First-principles data

Formula & Space group & System & Method & Remark & Result & experimental value \\
\hline
CoSi2 & - & (111) film, about 9 Å thick & optB88-vdW & - & density of states N(E) averaged over approximately E$_F$ ± 0.2 eV 0.532 states/eV per atom & - \\
CoNi$_2$Si$_6$(001) & #71 & film thickness 22.6 Å & PBEsol & - & density of states N(E) averaged over approximately E$_F$ ± 0.2 eV 0.160 states/eV per atom & - \\
ZrSnS2Se2 & P2/m & - & LDA & doubtful & density of states N(E) averaged over approximately E$_F$ ± 0.2 eV 0.193 states/eV per atom & - \\
CoPtGeSi(001) & #4 & film thickness 16.5 Å & PBE & - & density of states N(E) averaged over approximately E$_F$ ± 0.2 eV 0.404 states/eV per atom & - \\
α-SnO & #129 & - & PBE+D3(BJ) & - & density of states N(E) averaged over approximately E$_F$ ± 0.2 eV 0.033 states/eV per atom & - \\
AgNiCuAl(110) & #99 & film thickness 4.1 Å & PBEsol & doubtful & density of states N(E) averaged over approximately E$_F$ ± 0.2 eV 0.477 states/eV per atom & - \\
FeB-type TiSi(010) & - & film thickness 3.6 Å & PBEsol & - & density of states N(E) averaged over approximately E$_F$ ± 0.2 eV 0.858 states/eV per atom & - \\
BaSi$_2$(11$\bar{2}$0) & #191 & film thickness 16.4 Å & PBEsol & doubtful & density of states N(E) averaged over approximately E$_F$ ± 0.2 eV 0.412 states/eV per atom & - \\
TaW & - & thin (100)-oriented layer, thickness of about 8 Å, with substitution of the outermost Ta by Ti & r2SCAN & - & density of states N(E) averaged over approximately E$_F$ ± 0.2 eV 1.090 states/eV per atom & - \\
Al2Cu & P-3m1 & (11-20) surface, 5.7 Å film & r2SCAN & doubtful & density of states N(E) averaged over approximately E$_F$ ± 0.2 eV 0.321 states/eV per atom & - \\
CaCO & I4mm & - & PBEsol & - & density of states N(E) averaged over approximately E$_F$ ± 0.2 eV 0.459 states/eV per atom; avg. Fermi velocity v$_F$ 4.606 10⁵ m/s & - \\
HfSTe & #156 & - & PBE+D3(BJ) & - & density of states N(E) averaged over approximately E$_F$ ± 0.2 eV 0.222 states/eV per atom; avg. Fermi velocity v$_F$ 3.881 10⁵ m/s & - \\
hexagonal close-packed Ni & - & - & LDA & - & density of states N(E) averaged over approximately E$_F$ ± 0.2 eV 2.107 states/eV per atom; spin polarisation in the vicinity of the Fermi level -82.58 %; maximum local spin moment 0.630 Bohr magnetons & Ni (Fm-3m): ordered moment 0.6 μB (for Ni, reduced to saturation at 0 K) \\
Cd$_2$SSe & #123 & - & PBEsol+D3(BJ) & doubtful & density of states N(E) averaged over approximately E$_F$ ± 0.2 eV 0.123 states/eV per atom & - \\
ZrTiSi$_2$(010) & #11 & film thickness 3.7 Å & LDA & - & density of states N(E) averaged over approximately E$_F$ ± 0.2 eV 0.727 states/eV per atom & - \\
CuO(101) & #131 & film thickness 7.6 Å & PBEsol & - & density of states N(E) averaged over approximately E$_F$ ± 0.2 eV 0.688 states/eV per atom & - \\
Mg$_2$CeLa(110) & #225 & film thickness 5.4 Å & WC & - & density of states N(E) averaged over approximately E$_F$ ± 0.2 eV 2.711 states/eV per atom; spin polarisation in the vicinity of the Fermi level 46.01 %; maximum local spin moment 0.814 Bohr magnetons & - \\
Tl3Pb & P63/mmc & - & LDA & - & density of states N(E) averaged over approximately E$_F$ ± 0.2 eV 0.491 states/eV per atom & - \\
ZnGeCSe & #160 & - & PBE & doubtful & density of states N(E) averaged over approximately E$_F$ ± 0.2 eV 0.030 states/eV per atom & - \\
TiNiGe$_2$(010) & #31 & film thickness 11.8 Å & LDA & - & density of states N(E) averaged over approximately E$_F$ ± 0.2 eV 0.593 states/eV per atom & - \\
MnBi & #194 & - & PBE & - & density of states N(E) averaged over approximately E$_F$ ± 0.2 eV 0.477 states/eV per atom; spin polarisation in the vicinity of the Fermi level 1.16 %; maximum local spin moment 3.537 Bohr magnetons & ordered moment 3.5 μB (single crystal, for Mn, 300 K, single-crystal neutron diffraction) \\
CaGa$_2$ & - & thin (10$\bar{1}$0)-oriented layer, thickness of about 8 Å, with substitution of the outermost Ga by Sn & PBEsol & doubtful & density of states N(E) averaged over approximately E$_F$ ± 0.2 eV 0.512 states/eV per atom & - \\
L12 LaSn3 & Pm-3m & (111) surface, 5.5 Å film & PW91 & doubtful & density of states N(E) averaged over approximately E$_F$ ± 0.2 eV 0.505 states/eV per atom & - \\
C49 TiSi$_2$(001) & #63 & film thickness 5.4 Å & PBEsol & doubtful & density of states N(E) averaged over approximately E$_F$ ± 0.2 eV 0.476 states/eV per atom & - \\